When gamma-TiAl (space group P4/mmm, no. 123) (under 8 GPa pressure) is calculated with PBEsol, the V/N is 14.9 A^3/atom. When ZnO (P63mc) at ambient pressure is measured, the band gap is 3.2 eV (bulk). We ran HSE06@PBE on wurtzite ZnO (under 6 GPa pressure) and found that its calculated direct band gap is 2.676 eV. When VMoN2 (space group P-6m2, no. 187) is calculated with PBEsol, the resistivity ρ at 300 K is 35.0 μΩ·cm. Experimentally, ScZn (Pm-3m) has a volume of 18.80 Å³/atom (diffraction). We ran PET-OMAD-S (machine-learned potential) on B2 ScZn (space group Pm-3m, no. 221) and found that its V/N is 18.0 A^3/atom. Measurements on Al (Fm-3m) at ambient pressure find a density of 2.7 g/cm³ (cast). Measurements on Al (fcc, Fm-3m) at ambient pressure find a = 4.05 Å (298 K, X-ray diffraction). When face-centered cubic Al (under 5 GPa pressure) is calculated with PBEsol, the lattice constant a is 3.943 Å, the D_calc is 2.923 g/cm3, the average nearest-neighbour interatomic distance is 2.788 Å, the shortest Al–neighbor distance in the first coordination shell is 2.788 Å, the longest Al–neighbour distance in the first coordination sphere is 2.788 Å and the ΔV/V_0 is -5.220 %. When Ga2PAs (space group R-3m, no. 166) is calculated with GFN1-xTB (tight binding), the bulk modulus K is 74 GPa. Experiment gives MgAu (Pm-3m) a volume of 17.48 Å³/atom (diffraction). When B2 MgAu is calculated with r2SCAN, the V/N is 17.5 A^3/atom. We ran LDA on Ca3Tl2Cd (space group P-3m1, no. 164) and found that its density of states within about 0.4 eV of the Fermi energy is 0.519 states/eV per atom, its modulus of rigidity (Hill average) is 24.16 GPa, its Hill Young's modulus E_H is 61.10 GPa, its maximum phonon frequency at Γ (simulation cell) is 176.0 cm-1, its enthalpy of mixing ΔH_mix from the Pm-3m end members CaTl and CaCd is -8.543 meV per atom and its Poisson's ratio ν_H in the Hill approximation is 0.265. As measured, HfB2 (P6/mmm) has a bulk modulus of 222 GPa. We ran PBEsol on AlB2-type HfB2 (space group P6/mmm, no. 191) and found that its bulk modulus K is 266 GPa. When HfRuNiSi2 (space group I-4m2, no. 119) is calculated with PBE, the ΔE_f is -0.72 eV/atom. We ran PBEsol on chalcopyrite AgAlTe2 and found that its modulus of rigidity (Hill average) is 17.55 GPa, its Hill Young's modulus E_H is 47.15 GPa, its single-crystal elastic constant C11 is 66.17 GPa, its single-crystal elastic constant C12 is 42.30 GPa and its single-crystal elastic constant C13 is 42.97 GPa. We ran LDA on TiVB2 (space group P4/mmm, no. 123) (remark: without LO-TO splitting) and found that its highest-frequency Γ mode without LO–TO splitting is 705 cm-1. When AlBNAs (space group R3m, no. 160) (uniaxial [0001] strain of -2%) is calculated with PET-OMAD-S+D3(BJ) (machine-learned potential), the E(ε) − E(0) is 4.836 meV per atom and the stress along the uniaxial loading direction (positive for tension) is -6.554 GPa. We ran PBEsol on Ta2VN3 (space group P-62m, no. 189) and found that its ΔE_f is -1.30 eV/atom. When Ge3Sn (space group P-4m2, no. 115) is calculated with PET-OMAD-S (machine-learned potential), the V/N is 25.6 A^3/atom. When TaW2Nb (space group F-43m, no. 216) is calculated with r2SCAN, the resistivity ρ at 300 K is 7.1 μΩ·cm. When K2PtBr4 (space group P4/mmm) (+2% biaxial strain in the (001) plane) is calculated with r2SCAN, the strain along the (001) plane normal is -1.169 %. When K (Im-3m) at ambient pressure is measured, the volume is 71.77 Å³/atom (66 K, diffraction). We ran r2SCAN on K (space group Im-3m) (at 2 GPa) and found that its V/N is 55.5 A^3/atom. We ran AM05 on RuNbN2 (space group P-6m2, no. 187) (lattice fixed to that of TaNbN2) and found that its density of states within about 0.2 eV of the Fermi energy is 0.903 states/eV per atom and its average Fermi velocity is 2.656 10⁵ m/s. When unstrained MgO (Fm-3m) is measured, the volume is 9.28 Å³/atom (77 K, diffraction). We ran rigid-ion Morse (force field) on MgO (space group Fm-3m, no. 225) (biaxially strained by +1.2% in the (001) plane) and found that its V/N is 9.7 A^3/atom. When CdGeN2 (space group R-3m, no. 166) is calculated with PET-OMAD-S (machine-learned potential), the ΔE_f is 0.22 eV/atom. Experiment gives NbC (Fm-3m) at ambient pressure a volume of 11.16 Å³/atom (diffraction). We ran PBEsol on cubic NbC (under 6 GPa pressure) and found that its V/N is 10.8 A^3/atom. We ran PBEsol on B2 MgLa (space group Pm-3m) (-2% uniaxial strain along [001]) (remark: without LO-TO splitting) and found that its highest-frequency Γ mode without LO–TO splitting is 205 cm-1. Experiment gives AuZn (Pm-3m) a volume of 15.58 Å³/atom (diffraction). When CsCl-type AuZn is calculated with PBEsol, the V/N is 15.3 A^3/atom.